{"formula": "Ca2CdSbBr3", "sg": "P4/mmm", "xc": "HSE06", "calculated band-gap energy [eV]": 0.00}
{"formula": "ordered Mg₀.₅Zn₀.₅S", "sg": "P3m1", "case": "(112̄0) face, 7.8 Å thick", "xc": "HSE12", "calculated direct gap E_g,dir [eV]": 4.443}
{"formula": "ordered Zr₀.₅Ti₀.₅IrCoZn", "sg": "P4̄m2", "case": "zirconium-site tantalum (Ta_Zr), 1-in-4 replacement", "xc": "r2SCAN", "substitution energy E_sub [eV]": 0.34}
{"formula": "CuS₄Sn₂", "sg": "I4₁/amd", "case": "copper-site cadmium (Cd_Cu), 1-in-4 replacement", "xc": "OFR2", "remark": "doubtful: it includes the strain energy of another functional's geometry", "substitution energy E_sub [eV]": 0.10}
{"formula": "BaGe₄Pd₆", "sg": "P6̄m2", "xc": "r2SCAN", "length of lattice vector a [Å]": 7.275, "lattice constant c [Å]": 4.155}
{"formula": "CaSiSr", "sg": "P6̄2m", "xc": "r2SCAN", "remark": "doubtful: the gap is so narrow that the bands may be crossed or inverted", "calculated band-gap energy [eV]": 0.05}
{"formula": "Cu₅Rh", "sg": "R32", "case": "(101̄0) face, 6.4 Å thick", "xc": "HSE06", "calculated band-gap energy [eV]": 0.00}
{"formula": "AlZn", "sg": "P4/nmm", "case": "(100) face, 12.7 Å thick", "xc": "HISS", "DOS near E_F (about ±0.2 eV) [states/eV per atom]": 0.288}
{"formula": "NiPtRu₂", "sg": "P4mm", "xc": "MACE-MPA-0 (machine-learned potential)", "stiffness matrix element C44 [GPa]": 148.7, "Poisson's ratio from the Hill-averaged bulk and shear moduli": 0.267, "longitudinal wave velocity of the polycrystalline aggregate [km/s]": 5.368, "S-wave velocity of the polycrystalline material [km/s]": 3.026, "Debye temperature derived from elastic moduli [K]": 418.9}
{"formula": "PS₂Zr₂", "sg": "R3̄m", "xc": "HSE06+D3(BJ)", "calculated band-gap energy [eV]": 0.00}
{"formula": "Co2NiCu", "sg": "R3m", "case": "(11-20) surface, 3.7 Å film", "xc": "HSE06", "net magnetization [μ_B/atom]": 1.25}
{"formula": "CoIr₂", "sg": "C2/m", "case": "(100) face, 9.3 Å thick", "xc": "r2SCAN+rVV10", "WF [eV]": 5.06}
{"formula": "Co₂Ge₄La₃", "sg": "C2/m", "case": "germanium-site silicon (Si_Ge) (3-fold site), 1-in-12 replacement", "xc": "HSE06", "DOS near E_F (about ±0.4 eV) [states/eV per atom]": 0.355}
{"formula": "Ca₂O₇V₂", "sg": "C2/m", "case": "(110) face, 5.6 Å thick", "xc": "r2SCAN+D3(BJ)-ATM", "electron affinity [eV]": 3.52}
{"formula": "N₃Sc₂Y", "sg": "Cmcm", "case": "(100) face, 17.1 Å thick", "xc": "HSE06", "mean nearest-neighbour distance [Å]": 2.114, "slab thickness between the outermost nuclei [Å]": 15.27, "minimum nearest-neighbour distance [Å]": 1.986}
{"formula": "GeTe", "sg": "P3m1", "case": "two-dimensional structure, 1 monolayer", "xc": "HSE06", "calculated band-gap energy [eV]": 2.35, "observed": "bulk GeTe (distorted rock salt, R3m): band gap = 0.6 eV"}